{"formula": "Ga₁₂PdU₄", "sg": "Im3̄m, no. 229", "xc": "DFT (r2SCAN)", "total magnetic moment per atom [μ_B/atom]": 0.00}
{"formula": "BH₆NaRb₂", "sg": "P3m1, no. 156", "xc": "hybrid DFT (HSE06)", "theoretical electronic band gap [eV]": 4.13}
{"formula": "Ca3In", "sg": "Fm-3m", "xc": "r²SCAN, for the best-conducting or the mean polarisation", "lowest plasmon energy ħω_p (highest-conductivity or averaged polarization) [eV]": 9.73}
{"formula": "Lu₃Mg₃Pd₂Rh", "sg": "P6̄2m, no. 189", "xc": "DFT-PBE", "crystal density [g/cm3]": 8.13, "ΔE vs. competing phases [meV atom⁻¹]": 10, "cohesive energy E_c [eV atom⁻¹]": 4.00, "total density of states (TDOS) at E_F [per eV per atom]": 0.57}
{"formula": "K₃O₁₂Sc₂V₃", "sg": "C2/c, no. 15", "xc": "DFT (r2SCAN)", "enthalpy of formation [eV atom⁻¹]": -2.89}
{"formula": "ordered Mg₀.₅Zn₀.₅Te", "sg": "P4̄m2, no. 115", "xc": "r²SCAN, static, by perturbation theory", "static powder d_eff [pm/V]": 20.96, "maximum co-polarised NLO coefficient d in the static limit [pm/V]": 28.63}
{"formula": "BiCsF₆K₂", "sg": "Pmmm, no. 47", "xc": "hybrid DFT (HSE06)", "remark": "without LO-TO splitting", "highest Γ-point phonon frequency [cm-1]": 373}
{"formula": "LuMnSb", "sg": "R3m, no. 160", "xc": "DFT (r2SCAN)", "crystal density [g/cm3]": 8.60, "cohesive energy E_c [eV atom⁻¹]": 3.65, "total density of states (TDOS) at E_F [per eV per atom]": 0.678}
{"formula": "beta-SrCN2", "sg": "R-3m", "xc": "optB86b-vdW", "crystal density [g/cm3]": 3.11, "ΔE vs. competing phases [meV atom⁻¹]": -355}
{"formula": "FeKSSe", "sg": "C2, no. 5", "xc": "DFT (r2SCAN)", "average volume per atom [A^3/atom]": 26.7}
{"formula": "Li₄P₂S₆", "sg": "P3̄1m, no. 162", "xc": "DFT (r2SCAN)", "average volume per atom [A^3/atom]": 17.6, "experimental value": "Li4P2S6 (P321): volume 17.53 Å³/atom (298 K, diffraction)"}
{"formula": "KCdSb", "sg": "P4/nmm", "xc": "DFT (r2SCAN)", "average volume per atom [A^3/atom]": 32.2}